Calculated properties

Formula, Symmetry, System, experimental value, Theory, Remark, Bulk modulus [GPa]
MgAl2P2, P63/mmc, -, -, PET-OMAD-S (machine-learned potential), -, 71
CdInSbS, "R3m, no. 160", -, -, BLYP, -, 39
Cd3NbAu4, P4/mmm, on the lattice of Mg3NbAu4, -, PET-MAD-S 1.6 (machine-learned potential), -, 150
HfZr2TiTe8, P2/m, -, -, r²SCAN+D3(BJ), -, 28
CdSc4Sb4Se, R3m, -, -, PET-MAD-S 1.6 (machine-learned potential), -, 47
TiMoP2, "P63/mmc, no. 194", -, -, r2SCAN, -, 180
SnGeSi2O8, "Pm, no. 6", -, -, MACE-MPA-0 (machine-learned potential), -, 228
YNiIn, "C2/m, no. 12", -, -, PET-OMat-S (machine-learned potential), -, 75
Xe, "Fm-3m, no. 225", -, "Xe (solid, Fm-3m): bulk modulus 3.6 GPa (low-temperature solid)", LDA, -, 6
Fe5Al3, Immm, -, -, PET-OMat-S (machine-learned potential), -, 138
ZnSiSbP, "I212121, no. 24", -, -, MACE-MPA-0 (machine-learned potential), -, 65
MnFe4Pt4Ni, "P4mm, no. 99", -, -, PET-OMat-S (machine-learned potential), -, 185
BaIn4Bi2, "C2/m, no. 12", -, -, PET-OMAD-S (machine-learned potential), doubtful: it relaxed to a cell whose proportions differ from the given one's by over 8%, 32
PdAu6Sn, "I4/mmm, no. 139", cell parameters taken from PdAu6Ga, -, PET-OMat-S (machine-learned potential), -, 161
MnCoP, "P-62m, no. 189", cell parameters taken from MnRhP, -, SevenNet-l3i5 (machine-learned potential), -, 109
Pt, "Fm-3m, no. 225", -, bulk modulus 278 GPa, r2SCAN, -, 265
BaGd2Se3, "P-3m1, no. 164", -, -, PET-OMat-S (machine-learned potential), not the ground state, 53
CdGa2O4, "P-42m, no. 111", -, -, MACE-MPA-0 (machine-learned potential), -, 82
V2MoZrN4, P-6m2, -, -, HSE06, -, 327
CV2, "P-3m1, no. 164", -, -, GFN1-xTB (tight binding), -, 130
La3Ag2NiGa2Sn, "Imm2, no. 44", -, -, MACE-MPA-0 (machine-learned potential), -, 57
MgTi3C, Pm-3m, -, -, PET-MAD-S 1.6 (machine-learned potential), -, 158
Pt2ZnSi2, "C2/m, no. 12", -, -, HSE06, -, 161
MnFePd3Ni3, "C2/m, no. 12", -, -, HSE06, doubtful: the cell isn't fully relaxed, 81